## Th4UC5 (I4/m)
DFT (r2SCAN) results
maximum local magnetic moment: 0.85 μ_B
magnetisation μ_0M: 0.05 T
absolute value of the spin polarization at E_F: 6 %
energy advantage of parallel spin alignment over the best alternative arrangement: 6 meV per magnetic atom

## Fe₅Al₃O₁₂ (Pc, no. 7)
DFT (r2SCAN) results
net magnetization: 0.00 μB per atom

## KFeAs₂O₇ (P2₁, no. 4)
r2SCAN+U results
maximum local magnetic moment: 4.08 μ_B
magnetisation μ_0M: 0.00 T
energy advantage of parallel spin alignment over the best alternative arrangement: -18 meV per magnetic atom

## CsFeF₄ (I4₁/a, no. 88)
DFT (r2SCAN) results
atomic volume: 20.5 Å³/atom

## Cs₃NiO₃ (Amm2, no. 38)
DFT (r2SCAN) results
crystal density: 4.82 g cm⁻³
E_compound − E_competing phases: 31 meV/atom
E_coh per atom: 3.43 eV per atom

## YbPaOs2 (Fm-3m)
DFT (r2SCAN) results
theoretical E_g: 0.00 eV

## AlPO4 (P-3)
DFT (r2SCAN) results
atomic volume: 24.7 Å³/atom
expt.: AlPO4 (P3121): volume = 12.89 Å³/atom (diffraction)

## Mn₂NiCuAs₂ (P4̄m2, no. 115)
DFT (r2SCAN) results
theoretical E_g: 0.00 eV

## RbClO₄ (rubidium perchlorate) (Pnma, no. 62)
DD-r2SCANH with spin-orbit coupling results
excess of the smallest direct bandgap over the fundamental bandgap at the DD-r2SCANH level: 0.02 eV

## Li₂AuBi (Cmcm, no. 63)
hybrid DFT (HSE06) results
theoretical E_g: 0.00 eV

## tetragonal silver cadmium iodide (I4̄2m, no. 121)
hybrid DFT (HSE06) results
theoretical minimum vertical gap between the valence and conduction bands: 2.83 eV

## NaCo3O6 (Cmcm)
r2SCAN+U results
theoretical minimum vertical gap between the valence and conduction bands: 1.75 eV

## TlF (P4/nmm)
r2SCAN+rVV10 results
ΔE_f: -1.89 eV per atom
expt.: TlF (Pbcm): formation enthalpy = -325 kJ/mol, or -1.68 eV/atom (298 K)

## Cr₃IrO₆F₂ (Cmmm, no. 65)
DFT (r2SCAN) results
atomic volume: 10.2 Å³/atom

## Sc₅Mn₃Fe₂Ni₂₀ (C2, no. 5)
DFT (r2SCAN) results
ΔE_f: -0.32 eV per atom

## Li₁₀CuO₄(O₂)₂ (P1, no. 1)
DFT (r2SCAN) results
maximum local magnetic moment: 0.57 μ_B
magnetisation μ_0M: 0.00 T
energy advantage of parallel spin alignment over the best alternative arrangement: -50.3 meV per magnetic atom

## NaBeAs (P4/nmm, no. 129)
DFT (PBE) results
crystal density: 3.38 g cm⁻³
E_compound − E_competing phases: 14 meV/atom
E_coh per atom: 2.98 eV per atom
expt.: NaBeAs (Ni2In type, P63/mmc): density = 3.16 g/cm³ (directly measured density)

## CuAu-type InGaAs₂
r2SCAN+rVV10 results
ΔE_f: -0.38 eV per atom

## UTa4Si3 (I4/mcm)
DFT (PBE) results
net magnetization: 0.07 μB per atom

## Bi₂O₂Se (bismuth oxyselenide) (P3̄m1, no. 164)
HSE06+D3 results
theoretical minimum vertical gap between the valence and conduction bands: 2.62 eV
crystal density: 9.46 g cm⁻³
E_compound − E_competing phases: 92 meV/atom

## UO₂(OH)₂·H₂O (Pnc2, no. 30)
r2SCAN+D4 results
net magnetization: 0.00 μB per atom

## LaRuGe (P4/nmm, no. 129)
DFT (r2SCAN) results
net magnetization: 0.00 μB per atom

## NaV₂F₆ (P312, no. 149)
r2SCAN+U results
maximum local magnetic moment: 2.20 μ_B
magnetisation μ_0M: 0.55 T
energy advantage of parallel spin alignment over the best alternative arrangement: 7.3 meV per magnetic atom

## Cd₃AsI₃ (Pmm2, no. 25)
r2SCAN+rVV10 results
crystal density: 5.17 g cm⁻³
E_coh per atom: 2.13 eV per atom

## GeSiS4 (I222)
hybrid DFT (HSE06) results
theoretical E_g: 3.32 eV

## lacroixite (NaAl(PO₄)F)
DFT (r2SCAN) results
net magnetization: 0.00 μB per atom

## CuPt-ordered Ga2AsP (R3m)
hybrid DFT (HSE06) results
theoretical E_g: 1.92 eV
expt.: GaP0.5As0.5 (alloy, F-43m): band gap = 2.05 eV

## Li₃Y₂AsP₂ (R3̄m, no. 166)
hybrid DFT (HSE06) results
theoretical minimum vertical gap between the valence and conduction bands: 1.42 eV

## TlBiSe₂ (thallium bismuth selenide) (R3̄m, no. 166)
r2SCAN+rVV10 results
theoretical minimum vertical gap between the valence and conduction bands: 0.61 eV

## Li2NiAlO4 (P2/m)
PBEsol+DMFT at 600 K, paramagnetic results
largest instantaneous local magnetic moment along one axis from DMFT: 1.87 μ_B
maximum persistent local moment μ_loc (one Cartesian component, paramagnetic DMFT): 1.8 μ_B
paramagnetic DFT+DMFT gap: 1.3 eV

## Cs₂PbBrF₅ (Cm, no. 8)
r2SCAN+rVV10 results
ΔE_f: -2.42 eV per atom

## KNiO (C2/m, no. 12)
r2SCAN+rVV10 results
crystal density: 3.06 g cm⁻³
E_coh per atom: 3.84 eV per atom